DFT (PBEsol) run on Li7TaO6 (R3) finished: lattice constant a = 5.532 Å, lattice constant c = 14.56 Å, density = 4.204 g/cm³, mean distance to the nearest neighbour = 1.919 Å
DFT (PBEsol) run on orthorhombic Sr3LaTaAl3O12 (Amm2, no. 38), -0.8% uniaxial strain along [100] finished: lattice constant a = 3.848 Å, lattice constant b = 10.85 Å, lattice constant c = 10.89 Å, density = 6.247 g/cm³, mean distance to the nearest neighbour = 2.044 Å, shortest distance from O to its first shell of neighbours = 1.887 Å
DFT (PBE) run on NbWMo2 (Cmm2) finished: lattice constant a = 3.192 Å, lattice constant b = 4.529 Å, lattice constant c = 9.063 Å, density = 11.88 g/cm³, mean distance to the nearest neighbour = 2.734 Å, shortest distance from Nb to its first shell of neighbours = 2.770 Å
DFT (PBE) run on SiO2 (P212121) finished: lattice constant a = 7.098 Å, lattice constant b = 7.188 Å, lattice constant c = 7.189 Å, density = 2.176 g/cm³, mean distance to the nearest neighbour = 1.626 Å, shortest distance from O to its first shell of neighbours = 1.625 Å [experiment: a = 7.09, b = 7.22, c = 7.3 Å (diffraction, on the paper's own axes), density = 2.239 g/cm³ (β-tridymite, 428 K)]
rev-vdW-DF2 run on monoclinic Sn2Ge2SeS2Te (Pm, no. 6), +1.6% uniaxial strain along [001] finished: lattice constant a = 4.630 Å, lattice constant b = 3.986 Å, lattice constant c = 11.34 Å, density = 5.184 g/cm³, mean distance to the nearest neighbour = 2.596 Å, shortest distance from Te to its first shell of neighbours = 2.883 Å
DFT (PBEsol) run on orthorhombic intermetallic MoGa4 (Immm, no. 71), at 8 GPa finished: lattice constant a = 3.740 Å, lattice constant b = 5.789 Å, lattice constant c = 7.318 Å, density = 7.857 g/cm³, mean distance to the nearest neighbour = 2.395 Å, shortest distance from Mo to its first shell of neighbours = 2.754 Å
DFT (r2SCAN) run on monoclinic ordered Si0.5Ge2.5N4 (Pm, no. 6), +1.5% biaxial strain in the (001) plane finished: lattice constant a = 8.085 Å, lattice constant b = 3.098 Å, lattice constant c = 7.939 Å, density = 4.880 g/cm³, mean distance to the nearest neighbour = 1.815 Å, shortest distance from N to its first shell of neighbours = 1.735 Å
DFT (PBEsol) run on orthorhombic gold scandium zirconium oxide (AuScZr2O6) (Pmm2, no. 25) finished: lattice constant a = 3.994 Å, lattice constant b = 8.644 Å, lattice constant c = 4.068 Å, density = 6.153 g/cm³, mean distance to the nearest neighbour = 2.012 Å